With LAK, we obtain for TaTiCN [P4/mmm] a V/N of 10.6 A^3/atom.
With optB86b-vdW+U, we obtain for rhombohedral BaTiO3 [R3m] (+1.6% biaxial strain in the (0001) plane) (remark: doubtful) a V/N of 13.4 A^3/atom. In the lab, unstrained BaTiO3 (R3m) shows a volume of 12.83 Å³/atom (diffraction).
With DFT-PBE, we obtain for Na2Si2O5 [Ccc2] (+0.5% (001) biaxial strain) a V/N of 14.3 A^3/atom. As measured, unstrained Na2Si2O5 (P21/c) has a volume of 13.64 Å³/atom (diffraction).
Calculations on Hf4WC5 [R-3m] with DFT-PBEsol yield a V/N of 11.7 A^3/atom.
With PET-OMat-S (machine-learned potential), we obtain for GaAlSbBi [P3m1] (+0.75% (0001) biaxial strain) a V/N of 32.3 A^3/atom.
With DFT-PBE, we obtain for Bi2NiRb2 [Cmcm] a V/N of 37.2 A^3/atom.
Calculations on CdHgZn2S4 [P3m1] with DFT-r2SCAN yield a V/N of 22.5 A^3/atom.
With MACE-MPA-0 (machine-learned potential), we obtain for Fe4Cr [C2/m] (uniaxially strained by +2.4% along [001]) a V/N of 11.9 A^3/atom.